Q: What does GGA-PBEsol give for trigonal Pb$_{3}$Au$_{2}$Zn$_{2}$P$_{4}$ (P$\bar{3}$m1) (+2.4% shear strain between [11-20] and [0001])?
A: The density of states within about 0.4 eV of the Fermi energy is 0.197 states/eV per atom, the strain energy E$_{s}$ is 1.133 meV atom⁻¹ and the shearing stress (τ) is 0.706 GPa.

Task: estimate the PET-MAD-S 1.6 (machine-learned potential) result for Li6Pb4TaNbN8 (C2).
Answer: formation energy per atom -0.49 eV/atom

Q: What does GGA-PBEsol give for rhombohedral InGa$_{6}$N$_{7}$ (R3m) (-1% uniaxial strain along [1-100])?
A: The volume per atom is 11.9 Å3/atom.

Q: What does LDA give for tetragonal CoPt$_{5}$Cu$_{4}$ (P4/mmm) (remark: doubtful: it includes the strain energy of another functional's geometry)?
A: The formation energy per atom is -0.09 eV/atom.

Task: estimate the r2SCAN+D3(BJ) result for trigonal ZrSn$_{2}$S$_{6}$ (P$\bar{3}$m1).
Answer: orientationally averaged effective hole mass (harmonic average) 1.003 m0, VRH shear modulus G 24.08 GPa, E$_{VRH}$ 59.32 GPa, elastic constant C$_{11}$ 138.6 GPa and elastic constant C$_{12}$ 33.59 GPa

Task: estimate the HSE12s result for trigonal PbMg$_{2}$Cl$_{6}$ (P$\bar{3}$1m) (+3.38% shear strain between [1-100] and [11-20]).
Answer: calculated E$_{g}$^dir 5.276 eV and median energy of optical transitions 10.39 eV

Task: estimate the PET-MAD-S 1.6 (machine-learned potential) result for Sr2RuCuZn6 (C2/m).
Answer: formation energy per atom -0.20 eV/atom

Task: estimate the PET-OMat-S (machine-learned potential) result for rhombohedral SnGeN$_{2}$ (R$\bar{3}$m).
Answer: volume per atom 14.1 Å3/atom

Task: estimate the rVV10 result for tetragonal carbon diselenide (P4$_{2}$/mnm) (at 3 GPa) (remark: doubtful).
Answer: orientationally averaged effective hole mass (harmonic average) 0.522 m0

Q: What does TM give for tetragonal In$_{4}$BiAs$_{2}$Sb (P$\bar{4}$m2)?
A: The formation energy per atom is -0.03 eV/atom.

Task: estimate the HSE result for PuZn2 (Fd-3m).
Answer: magnetic moment 1.90 Bohr magnetons per atom

Task: estimate the SevenNet-0 (machine-learned potential) result for monoclinic BaSiN$_{2}$O$_{8}$ (C2/m).
Answer: lowest ω$_{opt}$(Γ) (< 0 if imaginary) 76.09 cm⁻¹

Q: What does HISS+SOC give for tetragonal ScVSb (I4/mmm)?
A: The volume per atom is 19.7 Å3/atom.

Task: estimate the r²SCAN result for tetragonal TiIr$_{2}$Al$_{5}$ (I4/mmm).
Answer: volume per atom 14.9 Å3/atom

Q: What does HSE06+D3(BJ) give for C6H9N5Pd (P-1) (at 8 GPa)?
A: The volume per atom is 7.7 Å3/atom.
As measured, C6H9N5Pd (P-1) at ambient pressure has a volume of 10.02 Å³/atom (150 K, diffraction).

Task: estimate the GGA-PBEsol result for monoclinic Cu$_{2}$SiS$_{3}$ (Cc) (+1.8% shear strain between [100] and [010]).
Answer: electron effective mass m* 0.21 m0

Q: What does LC-ωPBE give for SrCd2Br6 (C2/m)?
A: The calculated band-gap energy is 8.67 eV.

Task: estimate the HLE17 result for trigonal In$_{2}$Fe$_{2}$STe$_{3}$ (P3m1).
Answer: magnetic moment 0.79 Bohr magnetons per atom

Q: What does PET-OMat-S (machine-learned potential) give for YRu3Ni2 (P6/mmm) (remark: without LO-TO splitting)?
A: The highest Γ-point phonon frequency is 289 cm⁻¹.

Q: What does GGA-PBEsol give for orthorhombic Ag$_{2}$HgGeS$_{2}$Te$_{2}$ (Ama2)?
A: The calculated band-gap energy is 0.00 eV.

Task: estimate the SevenNet-l3i5 (machine-learned potential) result for B2 RhHf.
Answer: volume per atom 17.6 Å3/atom
When it is measured, the volume is 16.80 Å³/atom (diffraction).

Q: What does GGA-PBEsol give for RbBrF6 (R-3m) (on the lattice of CsBrF6)?
A: The elastic constant C$_{11}$ is 11.51 GPa, the elastic constant C$_{12}$ is 4.97 GPa, the elastic constant C$_{13}$ is 2.37 GPa, the elastic constant C$_{33}$ is 17.27 GPa and the elastic constant C$_{44}$ is -0.89 GPa.

Q: What does PET-MAD-S 1.6 (machine-learned potential) give for tetragonal AgCuIn (I4/mmm)?
A: The elastic constant C$_{11}$ is 92.75 GPa, the elastic constant C$_{12}$ is 66.01 GPa, the elastic constant C$_{13}$ is 65.16 GPa, the elastic constant C$_{33}$ is 142.9 GPa and the elastic constant C$_{44}$ is -15.18 GPa.

Q: What does MACE-MPA-0 (machine-learned potential) give for Cu2CdGeSeS3 (P1) (P1 order with 50% unlike pairs)?
A: The formation energy per atom is -0.38 eV/atom.

Task: estimate the WC result for hexagonal LaNiGe (P6$_{3}$/mmc).
Answer: density of states within about 0.2 eV of the Fermi energy 1.065 states/eV per atom

Q: What does HSE give for trigonal GaAl$_{2}$Sb$_{3}$ (P3m1) (P3m1 order with 17% unlike pairs)?
A: The volume per atom is 29.2 Å3/atom.

Q: What does LDA give for ZrSn2 (P6422)?
A: The density of states within about 0.2 eV of the Fermi energy is 0.442 states/eV per atom.

Q: What does r²SCAN give for cubic LaSm$_{3}$N$_{4}$ (Pm$\bar{3}$m) (-1.2% uniaxial strain along [110]) (remark: doubtful: the average over energy may be far from the value at the Fermi level itself, and can even change the other way)?
A: The density of states within about 0.2 eV of the Fermi energy is 0.512 states/eV per atom.

Task: estimate the GLLB-SC result for BeP2 (P21/c) (+1% biaxial strain in the (010) plane, other dimensions held).
Answer: orientationally averaged effective hole mass (harmonic average) 0.457 m0

Task: estimate the GGA-PBEsol result for monoclinic TlRbK$_{2}$Cl$_{4}$ (P2/m) (remark: doubtful).
Answer: orientationally averaged effective hole mass (harmonic average) 1.682 m0

Q: What does r²SCAN give for Pt3In (I4/mmm) (+0.8% uniaxial strain along [110])?
A: The volume per atom is 16.3 Å3/atom.
When unstrained Pt3In (Pm-3m) is measured, the volume is 15.86 Å³/atom (diffraction).

Q: What does GGA-PBEsol give for tetragonal Zr$_{9}$Pd$_{11}$ (I4/m) (at 4 GPa)?
A: The density of states within about 0.4 eV of the Fermi energy is 0.855 states/eV per atom.